Benchmark for CsIOF4 (Pnma)

Volume. Calculations give 20.54 Å³/atom with r2SCAN and 19.38 Å³/atom with r²SCAN+rVV10. Experiment gives 20.71 Å³/atom (diffraction).